Sr2IrRuFe2Pb4 (C222)
functional: r²SCAN
remark: doubtful; without LO-TO splitting
top zone-centre optical mode: 194 cm⁻¹

HfIrGe (P-6m2)
functional: PBEsol
remark: without LO-TO splitting
top zone-centre optical mode: 245 cm⁻¹

K4TlF5 (I4)
functional: PET-MAD-S 1.6 (machine-learned potential)
remark: without LO-TO splitting
top zone-centre optical mode: 234 cm⁻¹

LiSn2Cl5 (P1)
functional: HSE06
remark: without LO-TO splitting
top zone-centre optical mode: 264 cm⁻¹

tungsten trioxide (WO3) (Pbcm), +1.5% uniaxial strain along [100]
functional: PBEsol
remark: without LO-TO splitting
top zone-centre optical mode: 1039 cm⁻¹

Mg2H2O3 (P-3m1), -1% uniaxial strain along [11-20]
functional: rVV10
remark: without LO-TO splitting
top zone-centre optical mode: 3739 cm⁻¹

GdPd2In (Fm-3m)
functional: PET-OMat-S (machine-learned potential)
remark: without LO-TO splitting
top zone-centre optical mode: 128 cm⁻¹

NbS2H (R3m)
functional: PET-MAD-S 1.6+D3(BJ) (machine-learned potential)
remark: without LO-TO splitting
top zone-centre optical mode: 1506 cm⁻¹

LuSc3GaN5 (R3m)
functional: PBEsol
remark: without LO-TO splitting
top zone-centre optical mode: 641 cm⁻¹

ordered In1.5Al0.5S3 (Cm), +1.2% shear strain between [100] and [010]
functional: CHGNet 0.3.0+D3(BJ) (machine-learned potential)
remark: without LO-TO splitting
top zone-centre optical mode: 478 cm⁻¹

HfSnPt2Se8 (P2/m), -2.4% uniaxial strain along [100]
functional: rVV10
remark: without LO-TO splitting
top zone-centre optical mode: 227 cm⁻¹

SrBeSbH (P3m1), -1.5% uniaxial strain along [0001]
functional: SOGGA11
remark: without LO-TO splitting
top zone-centre optical mode: 1449 cm⁻¹

Al3P2Sb (P3m1), -2.4% uniaxial strain along [11-20]
functional: PBEsol
remark: without LO-TO splitting
top zone-centre optical mode: 429 cm⁻¹

ilmenite TiFeO3 (R-3)
functional: r²SCAN
remark: without LO-TO splitting
top zone-centre optical mode: 613 cm⁻¹
observed: highest zone-centre phonon = 681.7 cm⁻¹ (ilmenite, 300 K, Raman spectroscopy)

Al2Tl2SSe3 (P3m1)
functional: r²SCAN
remark: without LO-TO splitting
top zone-centre optical mode: 392 cm⁻¹

PbSn2Se3 (P-3m1)
functional: PBEsol
remark: without LO-TO splitting
top zone-centre optical mode: 157 cm⁻¹

Ta2MoPd (P4/mmm)
functional: BEEF-vdW
remark: without LO-TO splitting
top zone-centre optical mode: 233 cm⁻¹

K2NiF4-type dicalcium silicate
functional: rigid-ion Morse (force field)
remark: without LO-TO splitting
top zone-centre optical mode: 844 cm⁻¹

ordered Sc0.5Ga0.5N (P2/m), +1.2% biaxial strain in the (100) plane
functional: PBEsol
remark: without LO-TO splitting
top zone-centre optical mode: 685 cm⁻¹

Y2AgSi (Amm2)
functional: PBEsol
remark: without LO-TO splitting
top zone-centre optical mode: 270 cm⁻¹

niobium monoxide (NbO) (Pm-3m), +1% biaxial strain in the (110) plane
functional: SevenNet-0 (machine-learned potential)
remark: without LO-TO splitting
top zone-centre optical mode: 376 cm⁻¹

trigonal yttrium oxysulfide
functional: MACE-MPA-0 (machine-learned potential)
remark: without LO-TO splitting
top zone-centre optical mode: 410 cm⁻¹

Zr3Pt4Sb4 (I-42m)
functional: r²SCAN
remark: without LO-TO splitting
top zone-centre optical mode: 232 cm⁻¹

Hg2Cd4SeTe5 (P3m1)
functional: PBEsol
remark: without LO-TO splitting
top zone-centre optical mode: 181 cm⁻¹

Ga4AlN4As (I-4m2), at 10 GPa
functional: r²SCAN
remark: without LO-TO splitting
top zone-centre optical mode: 716 cm⁻¹

BaScCu2Ge2 (P-3m1)
functional: PET-OMat-S (machine-learned potential)
remark: without LO-TO splitting
top zone-centre optical mode: 228 cm⁻¹

tetragonal H4NBr, -0.75% uniaxial strain along [100]
functional: PBEsol+D3
remark: without LO-TO splitting
top zone-centre optical mode: 3089 cm⁻¹
observed: unstrained H4NBr (phase II, disordered cubic (CsCl type), P-43m): highest zone-centre phonon = 3135 cm⁻¹ (single crystal, 300 K, F2 N-H stretch (nu3), highest Raman-active fundamental, Raman scattering)

TaW2Mo5 (I4/mmm)
functional: HSE06
remark: without LO-TO splitting
top zone-centre optical mode: 272 cm⁻¹

Co2PdSn4 (R-3m), +1.5% biaxial strain in the (0001) plane
functional: MACE-MPA-0 (machine-learned potential)
remark: without LO-TO splitting
top zone-centre optical mode: 190 cm⁻¹

Ga5P4Sb (I-4m2)
functional: PBEsol
remark: without LO-TO splitting
top zone-centre optical mode: 366 cm⁻¹

In4SiO8 (C2/m)
functional: MACE-MPA-0 (machine-learned potential)
remark: without LO-TO splitting
top zone-centre optical mode: 847 cm⁻¹

ordered Sr5Mg0.5Cd0.5 (I4/mmm)
functional: MACE-MPA-0 (machine-learned potential)
remark: without LO-TO splitting
top zone-centre optical mode: 151 cm⁻¹